With r2SCAN, we obtain for metallic lithium in P6_3/mmc a volume per atom of 22.4 Å^3/atom. In experiments on Li (Im-3m), the volume is 21.61 Å³/atom (293 K, diffraction).
With HSE06, we obtain for neptunium(IV) fluoride in I422 a volume per atom of 13.9 Å^3/atom.
Calculations on BeInAlTe4 (beryllium indium aluminum telluride) in I-4 with r2SCAN yield a volume per atom of 30.9 Å^3/atom.
Calculations on BeAs2 (beryllium arsenide) in I4_1/amd with r2SCAN yield a volume per atom of 18.8 Å^3/atom.
With r2SCAN, we obtain for solid hydrogen peroxide (H2O2) a volume per atom of 7.6 Å^3/atom. Experimentally, it has a volume of 8.24 Å³/atom (diffraction).
Calculations on CrMnTeO6 in Pc with r2SCAN+U yield a volume per atom of 10.6 Å^3/atom.
Calculations on Ba2VWO6 (barium vanadium tungsten oxide) in Fm-3m with r2SCAN+U yield a volume per atom of 13.2 Å^3/atom.
Calculations on LiNbN2 (lithium niobium nitride) in Pc with r2SCAN+rVV10 yield a volume per atom of 11.2 Å^3/atom.
Calculations on BaLa2S4 in Cc with r2SCAN yield a volume per atom of 25.7 Å^3/atom.
With r2SCAN, we obtain for the Hf-Co compound HfCo3 in Fm-3m a volume per atom of 13.4 Å^3/atom.
With r2SCAN+rVV10, we obtain for Li3La3As4 (lithium lanthanum arsenide) in I-43d a volume per atom of 21.4 Å^3/atom.
Calculations on NiMo2O7 in C2 with r2SCAN+U yield a volume per atom of 14.8 Å^3/atom.
With HSE06, we obtain for LiBaFeSe3 (lithium barium iron selenide) in C2/m a volume per atom of 26.2 Å^3/atom.
Calculations on Rb2PbZnBr6 (rubidium lead zinc bromide) in C2/m with r2SCAN+rVV10 yield a volume per atom of 31.7 Å^3/atom.
Calculations on ThCr2Si2-type BaCo2As2 in I4/mmm with r2SCAN yield a volume per atom of 19.8 Å^3/atom.
Calculations on the Rb-Cd-Pb compound Rb2CdPb in Cmcm with r2SCAN yield a volume per atom of 43.1 Å^3/atom.
With r2SCAN+rVV10, we obtain for CsRbCd2I6 (cesium rubidium cadmium iodide) in P6_3/mmc a volume per atom of 41.4 Å^3/atom.
With r2SCAN+D4, we obtain for BiCmCl6 in P-3 a volume per atom of 24.9 Å^3/atom.
Calculations on bismuth triselenide in Pnma with HSE06+D3 yield a volume per atom of 26.7 Å^3/atom. In experiments on it, the volume is 28.11 Å³/atom (diffraction).
Calculations on TlInS2 in Cm with r2SCANh yield a volume per atom of 28.3 Å^3/atom. Experiment gives TlInS2 (P63/mmc) a volume of 23.63 Å³/atom (diffraction).
Calculations on CsIrF6 (cesium iridium fluoride) in R-3 with r2SCAN yield a volume per atom of 17.6 Å^3/atom.
With r2SCAN+rVV10, we obtain for Cs3Sc2Cl9 (cesium scandium chloride) in R3m a volume per atom of 29.5 Å^3/atom. In the lab, Cs3Sc2Cl9 (R-3c) shows a volume of 30.19 Å³/atom (diffraction).
Calculations on Si2H4Cl3 in P1 with PBE+D3 yield a volume per atom of 19.0 Å^3/atom.
Calculations on K2NaMnF6 (potassium sodium manganese fluoride) in I4/mmm with r2SCAN yield a volume per atom of 14.2 Å^3/atom.
With r2SCAN+U, we obtain for ZnNi2O4 (zinc nickel oxide) in I4_1/a a volume per atom of 9.8 Å^3/atom.
Calculations on PdTl2I4Br2 in P2_1/c with r2SCAN+rVV10 yield a volume per atom of 33.3 Å^3/atom.
With r2SCAN+rVV10, we obtain for Na4(O2)(OH)2 in Cmce a volume per atom of 11.1 Å^3/atom.
Calculations on Re6Co16Si7 (rhenium cobalt silicide) in Fm-3m with r2SCAN yield a volume per atom of 11.4 Å^3/atom.
Calculations on the Hf-Mo-Ir compound Hf3Mo2Ir3 in P6_3/mcm with PBE yield a volume per atom of 17.7 Å^3/atom.
With r2SCAN+rVV10, we obtain for MgGeO4H2 in Fdd2 a volume per atom of 7.7 Å^3/atom.
With r2SCAN, we obtain for Ba4Pt7Si2 (barium platinum silicide) in R-3m a volume per atom of 22.7 Å^3/atom.
Calculations on Tl2MgF4 (thallium magnesium fluoride) in I4/mmm with r2SCAN yield a volume per atom of 16.3 Å^3/atom.